First-principles data

crystal; symmetry; case; observed; method; remark; result
Al4P2AsSb; Pmm2; -; -; LDA; -; electron effective mass m* 0.27 m0
Mg2Pb2PAs3; C2; -; -; r2SCAN; -; "harmonic mean of the directional hole effective masses 0.104 m0; maximum zone-centre phonon frequency ω_max of the modelled cell 338.1 cm⁻¹"
xenotime yttrium(III) phosphate; I41/amd; -; optical gap = 8.55 eV (powder, 7 K, exciton peak in VUV luminescence excitation spectrum); TPSSh; -; calculated bandgap energy 7.21 eV
MgZn4S4Se; R3m; -; -; LDA; -; formation enthalpy -0.95 eV atom⁻¹
yttrium nickel zinc silicide Y2NiZnSi2; Pmm2; pressure: 10 GPa; -; r²SCAN+rVV10; -; mean density of states in a window of roughly ±0.2 eV centred on EF 0.522 states/eV per atom
CaSrSb2As2; Pm; -; -; MACE-MPA-0 (machine-learned potential); -; formation enthalpy -0.70 eV atom⁻¹
intermetallic AuSnBi; F-43m; -; -; r2SCAN; without LO-TO splitting; top zone-centre optical mode 88 cm⁻¹
lithium hafnium selenide LiHfSe2; P-3m1; -; -; rev-vdW-DF2; -; "mean density of states in a window of roughly ±0.4 eV centred on EF 0.366 states/eV per atom; maximum zone-centre phonon frequency ω_max of the modelled cell 329.8 cm⁻¹"
AlB2N3; P3m1; -; -; HSE06; -; calculated bandgap energy 4.41 eV
GaAl4N2As3; R3m; +0.75% biaxial strain in the (0001) plane; -; r²SCAN+SOC; -; "mean density of states in a window of roughly ±0.2 eV centred on EF 0.033 states/eV per atom; total energy per atom referenced to zero strain 1.188 meV atom⁻¹; mean in-plane stress (negative in compression) 1.451 GPa"
3C-aluminium nitride; -; ε_biax = +1% in the (001) plane; unstrained AlN (P63mc): volume = 10.43 Å³/atom (diffraction); optB88-vdW; -; cell volume per atom 10.9 Å^3/atom
ordered PbGe0.5Sn0.5; R-3m; -; -; HSE06; -; lowest optical phonon frequency at Γ (imaginary shown as negative) 22.93 cm⁻¹
Ca2In4SO7; R3m; -; -; SevenNet-0 (machine-learned potential); -; cell volume per atom 15.6 Å^3/atom
SnPb2CGe2; I-4m2; +1.8% shear strain between [001] and [110]; -; r²SCAN+rVV10; -; "mean density of states in a window of roughly ±0.2 eV centred on EF 0.230 states/eV per atom; total energy per atom referenced to zero strain 0.950 meV atom⁻¹; shear stress 0.648 GPa"
intermetallic La2Au4Zn3Cd; C222; -; -; OFR2; -; mean density of states in a window of roughly ±0.4 eV centred on EF 0.544 states/eV per atom
indium hafnium antimonide InHfSb; P4/nmm; -; -; PET-OMat-S (machine-learned potential); -; lowest optical phonon frequency at Γ (imaginary shown as negative) 70.23 cm⁻¹
TaTi3CN; Imm2; -; -; HSE06; doubtful: it includes the strain energy of another functional's geometry; formation enthalpy -1.02 eV atom⁻¹
SrCa3Cl4Br4; Cm; -; -; r²SCAN+SOC; doubtful: it includes the strain energy of another functional's geometry; formation enthalpy -2.60 eV atom⁻¹
AgCu2SbTe4; I-42m; pressure: 4 GPa; -; PET-OMat-S (machine-learned potential); -; lowest optical phonon frequency at Γ (imaginary shown as negative) 26.13 cm⁻¹
ordered GaP0.4As0.6; Imm2; -; -; r2SCAN; -; "lowest optical phonon frequency at Γ (imaginary shown as negative) 70.78 cm⁻¹; Tr(κL)/3 at 300 K 35.41 W/mK; mean κ_lat of the monoisotopic crystal at T = 300 K 36.19 W/mK"
CoNiCuAl2; P3m1; +4.5% shear strain between [0001] and [1-100]; -; HISS; -; calculated bandgap energy 0.00 eV
BiSbS2O6F2; Pm; -; -; RS-DDH; -; calculated bandgap energy 5.77 eV
yttrium scandium indium nitride YSc2InN4; Pmmm; ε_biax = +1.5% in the (010) plane; -; PBEsol; -; "total energy per atom referenced to zero strain 6.193 meV atom⁻¹; mean in-plane stress (negative in compression) 5.346 GPa"
cotunnite-type magnesium dihydride; -; -; MgH2 (P42/mnm): volume = 10.27 Å³/atom (diffraction); LDA; -; cell volume per atom 7.9 Å^3/atom